Simulation summary

DFT-LDA predicts that Nb3Se in Pm-3n has a minimum optical phonon frequency ω_min at the Γ point (imaginary modes negative) of 113.8 cm-1. DFT-LDA gives ordered LiMg₀.₅Zn₀.₅ in Fm3̄m (remark: without LO-TO splitting) a highest optical phonon frequency at Γ of 373 cm-1. r²SCAN predicts that NaSrInF6 in P312 (on the lattice of NaSrGaF6) (remark: without LO-TO splitting) has a highest optical phonon frequency at Γ of 534 cm-1. r²SCAN predicts that LaTi2Ir2 in I4/mmm has a D(E) averaged from about 0.2 eV below to about 0.2 eV above E_F of 0.944 states/eV per atom, a direction-averaged Drude plasma frequency of 3.407 eV, an in-plane Drude plasma frequency of 3.669 eV, an intraband plasma frequency ω_p (E ∥ c) of 2.811 eV, a direction-averaged ρλ of 14.14 10⁻¹⁶ Ω m² and a ρλ perpendicular to the c-axis of 12.37 10⁻¹⁶ Ω m². GGA-PBEsol gives chalcopyrite cadmium tin arsenide (-1.5% (100) biaxial strain) a minimum optical phonon frequency ω_min at the Γ point (imaginary modes negative) of 36.96 cm-1. GGA-PBEsol predicts that the lead mercury sulfide Pb₂HgS₃ in C2/m (remark: doubtful) has a one-third of the trace of the high-frequency dielectric tensor of 16.19 and a polarization-averaged long-wavelength refractive index of 4.024. HISS predicts that ordered BiSeBr₀.₇₅Cl₀.₂₅ in Cm has a theoretical E_gap of 2.06 eV. MACE-MPA-0 (machine-learned potential) gives Pt₂PdAl intermetallic in Fmmm a G_VRH of 56.35 GPa, a Hill Young's modulus E_H of 153.9 GPa, a Poisson's ratio (Hill) of 0.365, a v_L (polycrystal) of 4.295 km/s, a polycrystalline shear wave velocity of 1.979 km/s and a Θ_D (elastic) of 268.5 K. r²SCAN gives the sodium indium gallium iodide NaIn₂GaI₄ in P2/m (uniaxial strain ∥ [001]: -0.75%) an a-axis lattice constant of 8.258 Å, a unit-cell edge length b of 4.744 Å, a c lattice constant of 8.331 Å, a density ρ of 4.466 g cm⁻³, a mean nearest-neighbour distance of 3.322 Å and a min. In–1NN distance of 3.455 Å. Experimentally, unstrained WO3 (P21/c) has a band gap of 2.6 eV (bulk). vdW-DF-C09 gives WO₃ (tungsten(VI) oxide) in P4̄2₁m (-2.25% biaxial strain in (100), no Poisson relaxation) (remark: doubtful: the cells may differ in a second way, such as a distortion that only some of them made, so their differences needn't come from the stated change) a theoretical E_gap of 1.05 eV. GGA-PBEsol predicts that AlIn2Se2P2 in C2/m (remark: without LO-TO splitting) has a highest optical phonon frequency at Γ of 320 cm-1. r²SCAN predicts that the sodium lithium phosphide NaLi₂P in R3m has a volume per atom of 19.3 Å3/atom. Measurements on ZnTe (P63mc) find a band gap of 2.3 eV (nanostructure, micro-photoluminescence of single nanowires at room temperature). DFT-LDA gives wurtzite zinc telluride (-1.2% (0001) biaxial strain) a theoretical direct gap E_g,dir of 1.377 eV. DFT-LDA gives kesterite Ag₂ZnSnTe₄ (remark: without LO-TO splitting) a highest optical phonon frequency at Γ of 184 cm-1. r²SCAN+D3(BJ) gives ScZr₂PdCu₂Al₃ in Amm2 a D(E) averaged from about 0.2 eV below to about 0.2 eV above E_F of 0.604 states/eV per atom. r²SCAN+SOC gives InAsS in P21/m a formation energy from the elements of -0.46 eV atom⁻¹. HSE predicts that SnPb2O6 in C2/m has a bulk modulus of 109 GPa. r²SCAN predicts that ordered In₀.₂₅Ga₀.₇₅Sb in R3m has a volume per atom of 30.4 Å3/atom. r²SCAN predicts that Hf2ZrGa3 in Cmmm (+2.25% biaxial strain in the (001) plane) has a volume per atom of 18.7 Å3/atom. As measured, ZrO2 (phase not stated) at ambient pressure has a band gap of 5.8 eV (indirect). HSE predicts that rutile-type zirconium dioxide (at 4 gigapascals) has a theoretical E_gap of 5.22 eV. r²SCAN predicts that the scandium indium yttrium nitride Sc₂InYN₄ in C2/m has an average electron effective mass of 0.43 m0. r²SCAN gives the copper telluride Cu₃Te₂ in R32 (same cell size and shape as Pd₃Te₂) a D(E) averaged from about 0.2 eV below to about 0.2 eV above E_F of 0.779 states/eV per atom, a direction-averaged Drude plasma frequency of 2.975 eV, an in-plane Drude plasma frequency of 2.657 eV, an intraband plasma frequency ω_p (E ∥ c) of 3.527 eV, a direction-averaged ρλ of 16.50 10⁻¹⁶ Ω m² and a ρλ perpendicular to the c-axis of 19.51 10⁻¹⁶ Ω m². GGA-PBEsol predicts that CaIrGa₃ intermetallic in I4mm (same cell size and shape as CaIrSn₃) has a theoretical E_gap of 0.00 eV. r²SCAN+SOC predicts that HfSeH2 in Pmn21 (+2% uniaxial strain along [100], other dimensions held) has a strain energy of 3.390 meV atom⁻¹ and a uniaxial stress (tension positive) of 4.438 GPa.